Crystal  Symmetry  Functional  Result  measured
antimony trisulfide  P21/m  r2SCAN+rVV10  mean atomic volume 25 Å³ per atom  Sb2S3 (Pnma): volume 24.41 Å³/atom (diffraction)
Cs2PaTaO6  Fm-3m  hybrid DFT (HSE06)  theoretical minimum direct band gap 4.63 eV  -
hafnium cobalt silicide HfCo2Si2  I4/mmm  DFT (r2SCAN)  total magnetic moment per atom 0.0 μ_B/atom  -
GaCd4SbTe4  R3m  r2SCAN+D3  theoretical electronic band gap 0.4 eV  -